Task: estimate the DFT (LDA) result for lonsdaleite Si (+1.6% uniaxial strain along [0001]) (remark: without LO-TO splitting).
Answer: ω_max(Γ) 505 cm⁻¹
In experiments on unstrained Si (4-layer polytype, P63/mmc), the highest zone-centre phonon is 516 cm⁻¹ (powder, Raman at room temperature).

Q: What does DFT (PBEsol) give for SmY (P63/mmc) (remark: not the ground state; without LO-TO splitting)?
A: The ω_max(Γ) is 117 cm⁻¹.

Q: What does DFT (PBEsol) give for FeSi-type RuSi (+1.5% biaxial strain in the (001) plane, other dimensions held) (remark: without LO-TO splitting)?
A: The ω_max(Γ) is 432 cm⁻¹.

Task: estimate the DFT (PBE) result for MgZnO2 (Pmn21) (+1.6% biaxial strain in the (001) plane, other dimensions held) (remark: without LO-TO splitting).
Answer: ω_max(Γ) 509 cm⁻¹

Task: estimate the DFT (PBE) result for Cs2AgInCl6 double perovskite (No. 225) (at 0.5 GPa) (remark: without LO-TO splitting).
Answer: ω_max(Γ) 262 cm⁻¹
When Cs2AgInCl6 (Fm-3m) at ambient pressure is measured, the highest zone-centre phonon is 298 cm⁻¹ (powder, Raman spectroscopy).

Q: What does DFT (r2SCAN) give for layered LiCoO2 (R-3m) (remark: without LO-TO splitting)?
A: The ω_max(Γ) is 609 cm⁻¹.
In the lab, LiCoO2 (R-3m) shows a highest zone-centre phonon of 595 cm⁻¹ (rhombohedral layered, Raman spectroscopy).

Q: What does SevenNet-l3i5 (machine-learned potential) give for Pb2AsNbO6 (Pmm2) (remark: without LO-TO splitting)?
A: The ω_max(Γ) is 766 cm⁻¹.

Q: What does MACE-MPA-0 (machine-learned potential) give for CSiO4 (No. 20) (remark: without LO-TO splitting)?
A: The ω_max(Γ) is 1184 cm⁻¹.

Q: What does BLYP give for RbLiAu2 (No. 123) (remark: without LO-TO splitting)?
A: The ω_max(Γ) is 245 cm⁻¹.

Q: What does PET-MAD-S 1.6 (machine-learned potential) give for PbCa2F6 (No. 164) (remark: without LO-TO splitting)?
A: The ω_max(Γ) is 386 cm⁻¹.

Q: What does MACE-MPA-0+D3(BJ) (machine-learned potential) give for Cs2Zn3N2Se (No. 191) (remark: without LO-TO splitting)?
A: The ω_max(Γ) is 724 cm⁻¹.

Q: What does PET-OMAD-S+D3(BJ) (machine-learned potential) give for α-BeI2 (No. 72) (remark: without LO-TO splitting)?
A: The ω_max(Γ) is 499 cm⁻¹.

Task: estimate the DFT (PBEsol) result for Sr2HfSnO6 (No. 12) (at 12 GPa) (remark: without LO-TO splitting).
Answer: ω_max(Γ) 855 cm⁻¹

Q: What does AM05 give for cubic VC (remark: without LO-TO splitting)?
A: The ω_max(Γ) is 576 cm⁻¹.

Task: estimate the DFT (PBEsol) result for zinc-blende AlAs (+1.5% uniaxial strain along [111], other dimensions held) (remark: without LO-TO splitting).
Answer: ω_max(Γ) 349 cm⁻¹
In experiments on unstrained AlAs (zinc blende, F-43m), the highest zone-centre phonon is 363 cm⁻¹ (Raman).

Task: estimate the EAM (force field) result for B2 TiCo (remark: without LO-TO splitting).
Answer: ω_max(Γ) 269 cm⁻¹